Computed values

## (112̄0) ordered Cd₀.₅Zn₀.₅S surface (R3m), 5.9 Å thick layer
HSE06@PBE results
computed band gap: 3.07 eV

## InAs, (110)-cut slab, thickness: approx. 13 Å
HSE results
computed band gap: 1.21 eV

## L10 CoPt
rVV10 results
computed band gap: 0.00 eV
measured: CoPt (phase not stated): band gap 0 eV (metallic, no gap)

## YScNb2O8 (P2)
HSE results
computed band gap: 4.89 eV

## GeSiO4 (P-421m), (100) surface, 6.5 Å film
HSE06@PBE results
computed band gap: 4.67 eV

## HfSn₂S₆ (C2/m)
PBE+D3(BJ) results
computed band gap: 0.54 eV

## (112̄0) ordered Mg₀.₅Zn₀.₅O surface (P3m1), 8.2 Å thick layer
HSE06@PBE results
computed band gap: 3.90 eV
measured: Mg0.5Zn0.5O (alloy): band gap 4.5 eV (film, metastable solid solution)

## WTeS (C2/m), sheet, 1 layer
r²SCAN results
computed band gap: 1.50 eV

## (010) TiMoAl₆ surface (C2/m), 5.7 Å thick layer
r²SCAN+D3(BJ)-ATM results
computed band gap: 0.00 eV

## (010) TaWMo surface (Fmm2), 4.5 Å thick layer
GGA-PBEsol results
computed band gap: 0.00 eV

## (001) LiGaO₂ surface (P4₁2₁2), 6.4 Å thick layer
HSE06@PBE results
computed band gap: 4.38 eV
measured: LiGaO2 (Pna21): optical gap 5.6 eV (at an unstated temperature, on a sample made by ion exchange)

## Cs₄RbCa₂As₃ (I4/mmm)
GGA-PBE results
computed band gap: 0.25 eV

## Sc₅InN₆ (C2/m)
HSE results
computed band gap: 1.45 eV

## Cs₂SnI₃Cl₃ (Fmm2)
B3LYP results
computed band gap: 1.99 eV

## ordered AgAl₀.₅Ga₀.₅Te₂ (I4̄)
LDA results
computed band gap: 0.52 eV

## (100) Pb₂CdAs₂ surface (Cmc2₁), 6.7 Å thick layer
GGA-PBEsol results
computed band gap: 0.19 eV

## (010) CoPtNi surface (Imm2), 7.2 Å thick layer
GGA-PBEsol results
computed band gap: 0.00 eV

## (112̄0) AuYS₂ surface (P3m1), 4.4 Å thick layer
revPBE results
remark: doubtful: the cells may differ in a second way, such as a distortion that only some of them made, so their differences needn't come from the stated change
computed band gap: 1.62 eV

## BC8 Sn
LDA results
computed band gap: 0.00 eV
measured: Sn (α, Fd-3m): band gap 0.0 eV (0 K)

## In2TeSe (Cm), sheet, 1 layer
r²SCAN+D3(BJ) results
computed band gap: 1.82 eV

## (100) ZrOSe surface (P4/nmm), 7.3 Å thick layer
r²SCAN results
computed band gap: 1.49 eV

## NbSiC2 (R3m), (11-20) surface, 4.8 Å film
optB88-vdW results
computed band gap: 0.00 eV

## CoCu3 (P4/mmm)
GGA-PBEsol results
computed band gap: 0.00 eV

## (110) half-Heusler YPtSb surface, 9.2 Å thick layer
HSE results
computed band gap: 0.22 eV
measured: bulk YPtSb (F-43m): band gap 0.16 eV (high-temperature resistivity)

## TiSnGe₄Si₂O₁₆ (Pmm2)
HSE results
computed band gap: 3.50 eV

## ScBSO₂ (Cc)
B3LYP results
computed band gap: 4.74 eV

## Ni2Cu3Al5 (Cm), (010) surface, 6.0 Å film
GGA-PBEsol results
computed band gap: 0.00 eV

## InTeI (P2₁/c), 2D sheet, 1L
PBE+D3(BJ) results
computed band gap: 1.99 eV

## (101̄0) L11 PtCu surface, 6.3 Å thick layer
r²SCAN results
computed band gap: 0.00 eV

## Al₅InN₆ (C2/m)
HSE results
computed band gap: 4.59 eV

## CuPt-ordered In₀.₅Al₀.₅P (R3m)
r²SCAN results
computed band gap: 1.70 eV
measured: In0.5Al0.5P (alloy, F-43m): smallest direct gap 2.61 eV (film, 6e+17 carriers per cm³, p-type cladding layer in laser structure, photoreflectance)

## ordered In₀.₅Ga₀.₅P₀.₅Sb₀.₂₅As₀.₂₅ (Pm)
r²SCAN+D3(BJ) results
computed band gap: 0.35 eV